GGA-PBEsol run on AgAuCd2 (space group Fm-3m) finished: formation energy from the elements = -0.14 eV per atom
MACE-MPA-0 (machine-learned potential) run on rock salt NbN finished: polycrystalline shear modulus in the Voigt-Reuss-Hill approximation = 63.74 GPa, polycrystalline Young's modulus (Hill) = 179.8 GPa, relative energy vs. the I41md polymorph = 62.87 meV/atom, VRH Poisson's ratio = 0.410, polycrystalline P-wave velocity = 7.220 km/s, aggregate shear-wave velocity VS = 2.813 km/s [lab value: shear modulus = 165 GPa (Voigt average of elastic constants measured by neutron scattering), Young's modulus = 400 GPa (sound velocity), Poisson's ratio = 0.26 (sound velocity); NbN (hexagonal epsilon-NbN, P63/mmc): longitudinal speed of sound = 8.77 km/s (ceramic, 300 K, ultrasonic interferometry), transverse speed of sound = 4.91 km/s (ceramic, 300 K, ultrasonic interferometry)]
GGA-PBEsol run on NbP (space group I41md), +1.6% (001) biaxial strain, out-of-plane dimension fixed finished: frequency of the lowest Γ-point optical mode (negative values denote imaginary frequencies) = 178.2 cm^-1
GGA-PBEsol run on CaSi2 (space group P4132), lattice parameters set to SrSi2 values finished: ⟨dNN⟩ = 2.661 Å, Ca-site bond length averaged over the 8 nearest neighbours = 3.247 Å
PBE+D3 run on Ca2OF2 (space group Cmmm), pressure: 1.5 GPa finished: average electron effective mass = 0.62 m0
HSE run on MgGe2SnS5 (space group P3m1) finished: calculated energy band gap = 0.31 eV
GGA-PBE run on NiAs-type MoN (space group P63/mmc), +0.75% isotropic strain within the (10-10) plane finished: cell volume per atom = 10.2 Å³/atom [lab value: unstrained MoN (P63mc): volume = 10.01 Å³/atom (diffraction)]
PBE0 run on cubic perovskite TiPbO3 finished: calculated minimum vertical band gap = 3.513 eV